Computed values

* Ba3SrTa2O9 (P-3m1): r2SCAN V/N 16 Å^3/atom [measured: Ba3SrTa2O9 (P63/mmc): volume 16.34 Å³/atom (diffraction)]
* Ni2Te (R-3m): LDA density 8.18 g cm⁻³, DOS at the Fermi level 0.61 per eV per atom
* KBC5 (I-4m2): r2SCAN calculated bandgap 1.7 eV
* NaZrS2 (R-3m): rev-vdW-DF2 density 3.78 g cm⁻³, DOS at the Fermi level 0.378 per eV per atom
* ScMoO2(OH)2 (Fdd2): r2SCAN+U ΔE_f -2.3 eV/atom
* CsNiO2 (Cmce): r2SCAN calculated bandgap 0.7 eV
* PtTh2Cl2 (R-3m): r2SCAN+rVV10 calculated bandgap 0.0 eV
* CdTl2C6Se2 (P6_3mc): r2SCAN+rVV10 ΔE_f -0.2 eV/atom
* TiV2C3 (P6_3/mmc): r2SCAN magnetic moment 0.0 Bohr magnetons per atom
* ZrCuSiAs (P4/nmm): PBEsol magnetic moment 0.0 Bohr magnetons per atom
* RaOs2O6 (P-1): r2SCAN ΔE_f -1.7 eV/atom
* ErAgTe2 (P3m1): optB86b-vdW (remark: 4f moments left out) magnetic moment 0.0 Bohr magnetons per atom
* KPdReO5 (Imma): r2SCAN ΔE_f -1.5 eV/atom
* ScMnCo4 (P-6m2): r2SCAN magnetic moment 1.6 Bohr magnetons per atom
* Li4GeS4 (lithium thiogermanate) (P4_2/nmc): r2SCAN magnetic moment 0.0 Bohr magnetons per atom
* CsVTe2 (I-4m2): PBE V/N 38 Å^3/atom
* MgCN3H3 (P6_3/m): r2SCAN magnetic moment 0.0 Bohr magnetons per atom
* In2HfF6 (P-3m1): PBE ΔE_f -2.9 eV/atom
* CdC6I2 (R-3m): r2SCAN+rVV10 density 4.38 g cm⁻³, energy relative to competing phases 11 meV atom⁻¹, E_coh 5.84 eV/atom, DOS at the Fermi level 0.00 per eV per atom
* AuTe2Cl (Cmcm): r2SCAN+D4 ΔE_f -0.3 eV/atom
* Heusler Co2MnSb (Fm-3m), double counting: fixed, kelvin: 1200: PBEsol+DMFT at 1200 K with a fixed double counting smaller of the magnetic-ion shares of the valence and conduction band edge states in DMFT, taken as 0 when no gap exists or a wide band sets it 0.0 %
* Th2O2NH (P-4m2): r2SCAN density 9.53 g cm⁻³, energy relative to competing phases -62 meV atom⁻¹, E_coh 6.92 eV/atom
* Cu4NiSi2S7 (P1): r2SCAN V/N 17 Å^3/atom [measured: Cu4NiSi2S7 (C2): volume 17.69 Å³/atom (diffraction)]
* FeNbSe2 (P3m1), double counting: fixed, kelvin: 600: PBEsol+DMFT at 600 K with a fixed double counting smaller of the magnetic-ion shares of the valence and conduction band edge states in DMFT, taken as 0 when no gap exists or a wide band sets it 0.0 %